Experimentally, bulk Sr2Cu2ZnO2Se2 (I4/mmm) has a band gap of 2.16 eV (powder, diffuse reflectance).
Task: estimate the hybrid DFT (HSE06) result for the (100) surface of Sr2Cu2ZnO2Se2 [I4/mmm] (4.0 Å film).
Answer: computed smallest direct gap 1.071 eV

Q: What does DFT (r2SCAN) give for a neutral Sn vacancy (site 1 of 3) in Pb5Sn3SeTe7 [Cm] (48-atom cell)?
A: The mean outward shift of the defect site's first shell of neighbours is 0.031 Å and the largest shift of a host atom is 0.206 Å.

Q: What does HSE06+D3 give for Sb substituting for Se in SeO2 [P212121] (1 in 8)?
A: The computed widest gap near the Fermi level is 2.663 eV, the computed gap between filled and empty levels is 1.381 eV, the net spin moment of the cell is 1 μB and the largest spin moment on one atom is 0.382 μB.

Task: estimate the DFT (r2SCAN) result for the (010) surface of CaAuZn2 [Cmcm] (9.9 Å film) (remark: doubtful).
Answer: density of states within about 0.2 eV of the Fermi level 0.539 states/eV per atom

Task: estimate the hybrid DFT (HSE06) result for L21 NbNi2Sn.
Answer: density of states within about 0.4 eV of the Fermi level 0.391 states/eV per atom

Q: What does WC give for CuAg2AsS4 [C2]?
A: The computed band gap is 0.34 eV.

Task: estimate the SevenNet-0 (machine-learned potential) result for K2MnReF12 [R-3m].
Answer: shear modulus (Hill average) 4.80 GPa, Young's modulus (Hill average) 13.30 GPa, elastic constant C11 29.71 GPa, elastic constant C12 22.43 GPa, elastic constant C13 9.95 GPa and elastic constant C33 33.05 GPa

Q: What does r2SCAN+SOC give for a (001)-oriented surface of HfAuIn [Cmcm] (slab thickness = 5.1 Å)?
A: The work function is 3.98 eV.